First-principles data

Task: estimate the PBEsol0 result for Y2CdSe4 in Fd-3m (at 2 GPa).
Answer: calculated bandgap energy 2.02 eV

Q: What does HSE06@PBE give for Na$_2$H$_2$OS in Pm, no. 6?
A: The calculated bandgap energy is 4.14 eV.

Q: What does LDA give for the lithium silver sulfide LiAgS$_2$ in Pnnm, no. 58?
A: The calculated bandgap energy is 0.00 eV.

In the lab, InP (P63mc) shows a band gap of 1.42 eV (nanostructure, 300 K, photoluminescence).
Q: What does GW (G₀W₀@LDA) give for wurtzite InP in P63mc (+3.6% uniaxial strain along [0001])?
A: The calculated bandgap energy is 0.96 eV.

Q: What does PBEsol give for ordered Sb$_2$Se$_{0.5}$S$_{0.5}$ in Pc, no. 7 (on the lattice of Bi4SeS)?
A: The calculated bandgap energy is 0.00 eV.

When unstrained TaV2 (C-15, Fd-3m) is measured, the band gap is 0 eV (a metal, no gap).
Q: What does r2SCAN+D3(BJ)+SOC give for C15 Laves phase TaV$_2$ (+2% uniaxial strain along [001], other dimensions held)?
A: The calculated bandgap energy is 0.00 eV.

Task: estimate the PBEsol result for the barium ruthenium tantalum oxide Ba$_2$RuTaO$_6$ in P4/mmm, no. 123 (+3% biaxial strain in the (001) plane).
Answer: calculated bandgap energy 0.00 eV

Q: What does PBEsol give for TiMoGe$_2$Si$_2$ in C2, no. 5 (+2.4% biaxial strain in the (100) plane)?
A: The calculated bandgap energy is 0.00 eV.

Task: estimate the PBE result for the vanadium tungsten niobium carbide V$_2$WNb$_2$C$_5$ in R$\bar{3}$m, no. 166 (-1% biaxial strain in the (0001) plane).
Answer: calculated bandgap energy 0.00 eV

In experiments on Mg0.5Zn0.5O (alloy), the band gap is 4.5 eV (film, metastable solid solution).
Task: estimate the HSE06@PBE result for ordered Mg$_{0.5}$Zn$_{0.5}$O in R$\bar{3}$m, no. 166 (-1.5% biaxial strain in the (0001) plane).
Answer: calculated bandgap energy 4.58 eV

Task: estimate the r2SCAN result for the gallium indium arsenide Ga$_5$InAs$_6$ in P3m1, no. 156.
Answer: calculated bandgap energy 0.45 eV

Q: What does GLLB-SC give for BaSnZr2O6 in P4/mmm?
A: The calculated bandgap energy is 5.24 eV.

Task: estimate the HSE06 result for SiGe$_2$Sb$_4$ in P2$_1$/m, no. 11.
Answer: calculated bandgap energy 0.00 eV

When unstrained WS2 (3R, R3m) is measured, the optical gap is 2.07 eV.
Task: estimate the GW (G₀W₀@PBEsol) result for 3R-tungsten(IV) sulfide in R3m, no. 160 (+3.6% shear strain between [1-100] and [0001]).
Answer: calculated bandgap energy 1.35 eV

Task: estimate the PBE result for HfNb2CN2 in I4mm (on the lattice of HfZr2CN2).
Answer: calculated bandgap energy 0.00 eV

Task: estimate the HSE06 result for double perovskite MgLa$_2$TiO$_6$ (+3% uniaxial strain along [100], other dimensions held).
Answer: calculated bandgap energy 4.68 eV

Task: estimate the WC result for the yttrium scandium aluminum nitride Y$_2$ScAlN$_4$ in P4mm, no. 99 (remark: doubtful: the gap is so narrow that the bands may be crossed or inverted).
Answer: calculated bandgap energy 0.14 eV

Task: estimate the WC result for a sheet of MgO.
Answer: calculated bandgap energy 3.16 eV

Q: What does r2SCAN give for Cd4SSeTe2 in P3m1 (+1.5% biaxial strain in the (0001) plane, other dimensions held)?
A: The calculated bandgap energy is 0.60 eV.

Experiment gives Co (A1, Fm-3m) a band gap of 0 eV (metallic, no gap).
Q: What does SCAN give for Co in Fm-3m (spins ferromagnetic)?
A: The calculated bandgap energy is 0.00 eV.

Q: What does PBE0 give for ordered AlP$_{0.25}$Sb$_{0.75}$ in Pmm2, no. 25 (+2% biaxial strain in the (001) plane, other dimensions held)?
A: The calculated bandgap energy is 1.98 eV.

Experiment gives CoS2 (Pa-3) a band gap of 0 eV (a metal, no gap).
Task: estimate the LDA result for cobalt disulphide (CoS$_2$) in Pa$\bar{3}$, no. 205 (spins ferromagnetic).
Answer: calculated bandgap energy 0.00 eV

Task: estimate the HSE06 result for the barium hafnium lead oxide Ba$_2$HfPbO$_6$ in I4/m, no. 87.
Answer: calculated bandgap energy 3.75 eV

Task: estimate the PBE result for the Au-Zn compound AuZn$_2$ in I4/mmm, no. 139 (+0.75% uniaxial strain along [110]).
Answer: calculated bandgap energy 0.00 eV

Q: What does GW (G₀W₀@LDA) give for KNbO3 in Pm-3m?
A: The calculated bandgap energy is 2.59 eV.

Q: What does WC give for the ruthenium iridium oxide Ru$_3$IrO$_8$ in Cmmm, no. 65 (-1% biaxial strain in the (010) plane)?
A: The calculated bandgap energy is 0.00 eV.

Measurements on unstrained SnPbO3 (Fd-3m) find a band gap of 2.8 eV (powder, UV-vis diffuse reflectance).
Q: What does HSE06 give for the tin lead oxide SnPbO$_3$ in Amm2, no. 38 (-1.2% biaxial strain in the (001) plane)?
A: The calculated bandgap energy is 3.10 eV.

Q: What does HSEsol give for cubic PbTiO3 in Pm-3m?
A: The calculated bandgap energy is 2.71 eV.

In experiments on YTaO4 (P2/c), the optical gap is 5.1 eV (at an unstated temperature, from absorption and luminescence, on a powder).
Task: estimate the HSE06@PBE result for M'-YTaO4 in P2/c (+2% uniaxial strain along [010]).
Answer: calculated bandgap energy 6.01 eV

Q: What does rSCAN give for Al$_2$NP in P3m1, no. 156 (on the lattice of Ga2NP)?
A: The calculated bandgap energy is 0.00 eV.

Q: What does PBE give for ordered Hf$_{0.5}$Zr$_{0.5}$N in Pmmn, no. 59?
A: The calculated bandgap energy is 0.00 eV.

Task: estimate the HSE06@PBE result for AlB$_7$N$_8$ in Cmm2, no. 35 (-0.5% uniaxial strain along [100]).
Answer: calculated bandgap energy 5.36 eV